SrNbO3 in I4/mcm by HSE06 => volume 13.0 Å³ per atom [experimental value: SrNbO3 (Pnma): volume 13.07 Å³/atom (diffraction)]
AuZn5 in P-62m, pressurized to 10 GPa by PET-OMAD-S (machine-learned potential) => volume 13.1 Å³ per atom
Cs2K2CdP2 in R-3m by PET-MAD-S 1.6 (machine-learned potential) => volume 41.0 Å³ per atom
Sn5SiAs6 in Cm by rVV10 => volume 28.3 Å³ per atom
ScNi2Al in P6_3/mmc by HSEsol => volume 14.0 Å³ per atom
Co2InGe2 in P-3m1 by BLYP => volume 16.9 Å³ per atom
In3AlSbAs3 in Amm2 by LDA => volume 27.5 Å³ per atom
Y2HfTi3Ir4 in C222, -1.6% strain applied along the [100] axis by PBEsol => volume 19.3 Å³ per atom
TiSi3O8 in Cmmm by r²SCAN => volume 8.4 Å³ per atom
Ca4Te3O in Pm-3m by SOGGA => volume 27.7 Å³ per atom
BaCu3In in I4mm by PET-MAD-S 1.6 (machine-learned potential) => volume 21.3 Å³ per atom
ZnAl2GeN4 in I-42m by r²SCAN => volume 10.9 Å³ per atom
brookite TiO2 in Pbca, +1.6% uniaxial strain along [001] by PET-OMat-S+D3(BJ) (machine-learned potential) => volume 10.9 Å³ per atom [experimental value: unstrained TiO2 (Pbca): volume 10.72 Å³/atom (diffraction)]
Sc3ZnO in Pm-3m by vdW-DF-C09 => volume 16.0 Å³ per atom
Cu2Al2S3Te in C2, +1.5% biaxial strain in the (100) plane by PET-MAD-S 1.6 (machine-learned potential) => volume 20.6 Å³ per atom
Rb2TlI3 in Immm, biaxially strained by -0.75% in the (001) plane by PET-OMat-S (machine-learned potential) => volume 49.6 Å³ per atom
Mg2ZnHg3Se3Te3 in Cm by r²SCAN => volume 30.3 Å³ per atom
VGeW in I4mm by SCAN+rVV10 => volume 14.2 Å³ per atom
MnCoNi2Te8 in C2/m by rVV10 (remark: not the ground state) => volume 24.7 Å³ per atom
TlInSeBr6 in I-4 by r²SCAN => volume 31.6 Å³ per atom
Mg3BN3 in P4/mmm by PET-OMAD-S (machine-learned potential) => volume 10.7 Å³ per atom [experimental value: Mg3BN3 (P63/mmc): volume 12.46 Å³/atom (diffraction)]
B3 BeTe, -0.5% strain applied along the [001] axis by vdW-DF3-opt2 => volume 22.1 Å³ per atom
CsKPdC2 in P3m1 by PBEsol => volume 26.3 Å³ per atom
Mg2HgO3 in C2/c by PET-OMat-S+D3(BJ) (machine-learned potential) => volume 11.3 Å³ per atom
GaAl2BN4 in I-4, pressurized to 3 GPa by PET-OMat-S (machine-learned potential) => volume 9.5 Å³ per atom
C3IN in P2_1/m, pressurized to 3 GPa by LDA+SOC => volume 16.1 Å³ per atom
ordered Hf0.5Ti0.5Te3 in Pm by rVV10 => volume 29.4 Å³ per atom
SrTlSCl in R3m by optPBE-vdW => volume 31.8 Å³ per atom
Ba2CuO4 in I4/mmm by PBEsol => volume 14.4 Å³ per atom
SrSnP2O8 in C2/m by r2SCAN+D3(BJ) => volume 13.1 Å³ per atom [experimental value: SrSnP2O8 (C2/c): volume 13.23 Å³/atom (293 K, diffraction)]
PbS in R3m by PBEsol => volume 30.6 Å³ per atom [experimental value: PbS (Fm-3m): volume 25.91 Å³/atom (150 K, diffraction)]
ordered Zn0.5Hg0.5S in Pmn2_1, biaxially strained by -1.5% in the (001) plane by r²SCAN => volume 23.5 Å³ per atom